First-principles data

When Sr2GaSbO6 (No. 87) is calculated with HSE, the calculated E_g is 3.3 eV. In the lab, Sr2GaSbO6 (I4/m) shows a band gap of 3.52 eV (powder, 295 K, diffuse reflectance).
When KNb(BO3)2 (No. 148) is calculated with HSE, the calculated E_g is 4.3 eV.
We ran r²SCAN+rVV10 on SbTe3 (No. 166) and found that its calculated E_g is 0.3 eV.
When Li2MoO4 (lithium molybdate) (No. 227) is calculated with HSE, the calculated E_g is 5.5 eV.
When TlCN (No. 160) is calculated with HSE, the calculated E_g is 3.4 eV.
We ran HSE on CaNH (Pmmn) and found that its calculated E_g is 2.8 eV.
When TlNi2S3 (R-3m) is calculated with HSE, the calculated E_g is 1.2 eV.
When RbAlBr4 (No. 88) is calculated with r²SCAN, the calculated E_g is 4.8 eV.
When LiGaH4 (I41/a) is calculated with HSE, the calculated E_g is 4.8 eV.
When LuPaO4 (No. 166) is calculated with HSE, the calculated E_g is 4.8 eV.
We ran HSE on Pb2GeSe3 (No. 164) and found that its calculated E_g is 0.5 eV.
We ran HSE on Na3PO4 (trisodium phosphate) (No. 121) and found that its calculated E_g is 5.8 eV.